Task: estimate the HSEsol result for MgCs₂BrCl₃ [Pnma].
Answer: calculated bandgap 5.97 eV

Task: estimate the DFT-PBE result for Ca₂Rb₃H₆ [I4/mmm].
Answer: net magnetization 0.08 μ_B/atom

Q: What does DFT-r2SCAN give for RhAsS [F4̄3m]?
A: The net magnetization is 0.00 μ_B/atom.

Q: What does DFT-r2SCAN give for KCdMn2O8 [R-3]?
A: The E_f is -1.43 eV atom⁻¹.

Q: What does DFT-r2SCAN give for YTl₅S₄ [P2/m]?
A: The electronic part of the relative permittivity at the r²SCAN level is 9.13.

Task: estimate the r²SCAN+rVV10 result for PtBr₄ (platinum(IV) bromide) [C2/c].
Answer: V/N 27.9 Å³/atom

Q: What does DFT-r2SCAN give for PdLi₂F₄ [P2₁/c]?
A: The E_f is -2.36 eV atom⁻¹.

Q: What does DFT-r2SCAN give for BeCO₃ (beryllium carbonate) [Pma2]?
A: The net magnetization is 0.00 μ_B/atom.

Task: estimate the DFT-r2SCAN result for SrTa₂O₉B₂ [R32].
Answer: electronic part of the relative permittivity at the r²SCAN level 3.81

Q: What does DFT-r2SCAN give for W₂NaRb₃O₈ [P3̄m1]?
A: The E_f is -2.36 eV atom⁻¹.

Q: What does r²SCAN+U give for ZnFe3O2(PO4)2 [P21/m]?
A: The E_f is -2.09 eV atom⁻¹.

Q: What does DFT-HSE06 give for Rb3RhH4 [I4/mmm]?
A: The calculated minimum direct energy gap is 2.10 eV.

Task: estimate the DFT-r2SCAN result for LuThRh [Pnma].
Answer: signed distance to the hull of all other phases (positive above) 40 meV atom⁻¹ and density of states at the Fermi level 0.53 per eV per atom

Q: What does DFT-r2SCAN give for Cu(NO₃)₂ (copper nitrate) [P2₁/c]?
A: The largest atomic magnetic moment is 0.64 Bohr magnetons, the saturation magnetization is 0.00 T and the energetic preference for ferromagnetism over the lowest-lying alternative ordering is -30 meV per magnetic atom.

Q: What does r²SCAN+rVV10 give for Li2MnN2 [I-4]?
A: The E_f is -0.61 eV atom⁻¹.

Q: What does DFT-r2SCAN give for MoN₂ (molybdenum dinitride) [P6̄m2]?
A: The V/N is 9.4 Å³/atom.

Task: estimate the r²SCAN+rVV10 result for Y3Th3O4Te10 [Amm2] (no spin).
Answer: E_f -2.11 eV atom⁻¹

Task: estimate the DD-r²SCANH with spin-orbit coupling result for PdNa₂C₂ [P3̄m1].
Answer: calculated bandgap 1.75 eV
When it is measured, the smallest direct gap is 2.09 eV (powder, diffuse reflectance).

Q: What does DFT-HSE06 give for double perovskite Ca₂NaIO₆?
A: The calculated bandgap is 4.89 eV.

Q: What does DFT-PBEsol give for CuCdO₄H₄ [P2₁]?
A: The energy width W of the d bands nearest the Fermi level is 0.64 eV, the magnitude of the largest tight-binding hopping matrix element of the frontier d bands is 0.056 eV and the spread in frontier d-orbital energies ε_d is 0.00 eV.

Q: What does DD-r²SCANH with spin-orbit coupling give for Ba₃SiO₅ (tribarium silicate) [I4/mcm]?
A: The calculated bandgap is 6.24 eV.

Task: estimate the DFT-r2SCAN result for NaInSn3 [P2/m].
Answer: theoretical density 5.02 g cm⁻³, atomisation energy per atom 2.75 eV atom⁻¹ and density of states at the Fermi level 0.03 per eV per atom

Q: What does r²SCAN+rVV10 give for CaSrCs₂Br₆ [Fm3̄m]?
A: The V/N is 38.6 Å³/atom.

Q: What does r²SCAN+rVV10 give for CuZnO₄H₄ [P1]?
A: The E_f is -1.09 eV atom⁻¹.